V4Au2CN in P-3m1 by PET-OMAD-S (machine-learned potential) => GH 84.13 GPa, modulus of elasticity (Hill average) 221.2 GPa, single-crystal elastic constant C11 303.9 GPa, single-crystal elastic constant C12 136.8 GPa, single-crystal elastic constant C13 146.7 GPa, single-crystal elastic constant C33 321.5 GPa
Cd3Be3S2Se4 in P3m1 by DFT-HSE06 => me* 0.22 m₀
Ba2ZnTe2F2 in P-4m2 by PBE0 => calculated minimum direct energy gap 3.077 eV
CsNaMg2As2 in P4mm by PET-MAD-S 1.6 (machine-learned potential) => cell volume per atom 28.8 Å³ per atom
TaS2 in R-3m, shear strain of +2.25% between the [11-20] and [1-100] directions by rVV10 => near-Fermi-level density of states (DOS, window half-width ≈ 0.2 eV) 0.544 states/eV per atom, Fermi velocity averaged over the Fermi surface 4.946 10⁵ m/s, strain energy 1.854 meV/atom, τ_shear 1.280 GPa
IrPt2Al2 in P-3m1, pressurized to 10 GPa by DFT (LDA) => calculated VBM–CBM gap 0.00 eV
NiSbTe in Pmn21 by DFT-r2SCAN => near-Fermi-level density of states (DOS, window half-width ≈ 0.2 eV) 0.553 states/eV per atom, intraband plasma frequency ωp (isotropic average) 4.385 eV, ρ × λ (directional average) 14.41 10⁻¹⁶ Ω m²
Sr2P2O7 in C2/m by MACE-MPA-0 (machine-learned potential) => GH 30.45 GPa, modulus of elasticity (Hill average) 81.01 GPa, Poisson's ratio (Voigt–Reuss–Hill average) 0.330, longitudinal acoustic velocity (polycrystalline average) 5.880 km s⁻¹, transverse sound velocity vt of the polycrystalline aggregate 2.962 km s⁻¹, elastic Debye temperature θD 399.3 K
TiZnIn2 in P4/mmm by DFT-PBEsol => near-Fermi-level density of states (DOS, window half-width ≈ 0.2 eV) 0.338 states/eV per atom, Fermi velocity averaged over the Fermi surface 5.825 10⁵ m/s, GH 56.92 GPa, modulus of elasticity (Hill average) 142.6 GPa, single-crystal elastic constant C11 173.4 GPa, single-crystal elastic constant C12 56.20 GPa
SnSb2Te4 in R-3m, -1.2% biaxial strain in the (0001) plane by rVV10 (remark: without LO-TO splitting) => highest phonon wavenumber at q = 0 (without LO–TO splitting) 157 cm-1 [experimental value: unstrained SnSb2Te4 (rhombohedral septuple-layer, R-3m): highest zone-centre phonon = 162.4 cm⁻¹ (single crystal, 300 K, Raman)]
MgPtPdSn in Pmmm by mBEEF => cell volume per atom 16.4 Å³ per atom
ZrNb2ReS8 in P3m1, biaxial ε∥ = -0.8%, (0001) plane by vdW-DF (remark: doubtful: a missing or small moment may come from starting with too little spin, or none) => largest atomic spin magnetic moment 0.080 Bohr magnetons
Pb2Sn2SSe3 in Pmm2, under uniaxial strain of -0.75% in the [010] direction by DFT-r2SCAN => maximum distance from Se to its first-shell neighbors 3.226 Å, mean transverse strain ε_trans 0.049 %
Li2Sr2BrCl5 in P1 by AM05 => E_f -2.37 eV atom⁻¹
Co2RhAl in P4/mmm by HISS (remark: without LO-TO splitting) => highest phonon wavenumber at q = 0 (without LO–TO splitting) 312 cm-1
AlCl3 in R-3, pressurized to 3 GPa by PBEsol+SOC => calculated minimum direct energy gap 5.403 eV